Computed values

Calculations on BaScGa8 in C2/m with PBEsol yield a lattice parameter along the a axis of 11.35 Å, a lattice constant b of 4.598 Å, a lattice parameter c of 8.187 Å, a mass per unit volume of 6.124 g/cm3, a mean nearest-neighbour distance of 2.653 Å and a cell angle beta (conventional cell) of 110.0 deg.
With PBEsol, we obtain for a neutral Si-site vacancy (VSi) in hexagonal ZrBeSi in P6₃/mmc (24-site supercell) (remark: doubtful) a M_tot per cell of 0.490 Bohr magnetons and a highest spin magnetic moment among all atomic sites of 0.027 Bohr magnetons.
Calculations on the (010) surface plane of orthorhombic WP₂ (22.3 Å thick film) with PBEsol yield an E_vac − EF of 5.0 eV.
With PET-MAD-S 1.6 (machine-learned potential), we obtain for Au6AsPS6 in R3 an isotropic shear modulus μ (Hill approximation) of 9.01 GPa, a Young's modulus E in the Hill approximation of 24.53 GPa, a highest Γ-point phonon frequency of the simulation cell of 416.2 cm^-1, an E_mix (ref. Au₃PS₃ and Au₃AsS₃, both R3c) of 0.900 meV atom⁻¹, a νH of 0.362 and an isotropic aggregate VP of 2.287 km/s.
With PBE, we obtain for the (100) surface plane of orthorhombic WMoN₂ in Imm2 (8.5 Å thick film) an E_vac − EF of 4.5 eV.
Calculations on an atomically thin sheet of monoclinic AlCl₃ in C2/m (3-layer-thick film) with r²SCAN+D4 yield a CBM depth below vacuum of 2.2 eV.
With PBE, we obtain for the (110) surface plane of tetragonal CuAl₃ in P4/mmm (9.8 Å thick film) an E_vac − EF of 4.4 eV.
Calculations on the (110) surface plane of tetragonal MnFePtCo in P4mm (8.0 Å thick film) with PBEsol yield an E_vac − EF of 4.9 eV.
With PBE, we obtain for a (111) film of Fe3Ge (about 8 Å thick, with Ni for the outermost Fe) a net spin moment of 0.9 μ_B/atom.
With r²SCAN, we obtain for an In atom occupying a Sn lattice site (InSn) in a sheet of SnO (doped with 5.56% indium) an E_vac − EF of 4.9 eV.
Measurements on MoTe2 (P63/mmc) find an optical gap of 1.1 eV (nanostructure, 1 layer, absorption spectrum). With HSE06@PBE, we obtain for an atomically thin sheet of 2H-MoTe₂ in P6₃/mmc (3-layer-thick film) a calculated bandgap of 1.3 eV.
With PBE, we obtain for the (110) surface plane of B2 TiRu in Pm3̄m (10.9 Å thick film) a density of states within about 0.2 eV of the Fermi energy of 0.698 states/eV per atom.
With r²SCAN, we obtain for trigonal NbWMo in P3m1 a density of states within about 0.4 eV of the Fermi energy of 0.486 states/eV per atom.
Calculations on an atomically thin sheet of monoclinic BiSbSeTe₂ in C2/m (2-layer-thick film) with PBE0@PBE yield a valence band maximum below the vacuum level of 5.3 eV.
Calculations on the (112̄0) surface plane of rhombohedral HfSiC₂ in R3m (9.8 Å thick film) with HSE06@PBE yield a calculated bandgap of 1.5 eV.
With PBE, we obtain for a (110) surface slab of AuCu (thickness ~10 Å, Ir replacing the outermost Au atoms) an E_vac − EF of 5.3 eV.
Calculations on the (11-20) surface of TiTaCN in R3m (9.2 Å film) with PBE yield a density of states within about 0.2 eV of the Fermi energy of 0.339 states/eV per atom.
Calculations on a neutral Mn-on-Sr antisite (MnSr) in tetragonal Sr₂MnO₄ in I4/mmm (28-site supercell) with r²SCAN yield an average outward movement of the atoms coordinating the defect site of -0.050 Å and a largest displacement magnitude among host-lattice atoms of 0.444 Å.
With PBEsol, we obtain for hexagonal Sr₂PtAgAs₂ in P6̄m2 a lowest zone-center optical phonon frequency (negative if imaginary) of 57.17 cm^-1.
Experimentally, CuSe2 (Pnnm) has a volume of 19.43 Å³/atom (diffraction). With PBE, we obtain for orthorhombic CuSe₂ in Pnnm a cell volume per atom of 20 A^3/atom.
With PBEsol, we obtain for the (112̄0) surface plane of trigonal MgZnSe₂ in P3m1 (4.1 Å thick film) a mean nearest-neighbour distance of 2.406 Å, a vertical distance between the film's topmost and bottommost nuclei of 2.572 Å and a minimum distance between any two atoms of 2.374 Å.
With RPBE, we obtain for a (100) surface slab of TaAsP (ca. 12 Å thick, in the ordered crystal's own setting, outermost As sites occupied by Si) (remark: doubtful: the average over energy may be far from the value at the Fermi level itself, and can even change the other way) a density of states within about 0.2 eV of the Fermi energy of 0.353 states/eV per atom.
With PBEsol, we obtain for trigonal RuIr₂ in P3̄m1 a density of states within about 0.2 eV of the Fermi energy of 0.922 states/eV per atom and an average Fermi velocity of 6.300 10⁵ m/s.
Calculations on a neutral Si-site vacancy (VSi) (8-fold site) in C49 TiSi₂ in Cmcm (30-site supercell) with r²SCAN yield a density of states within about 0.4 eV of the Fermi energy of 0.310 states/eV per atom.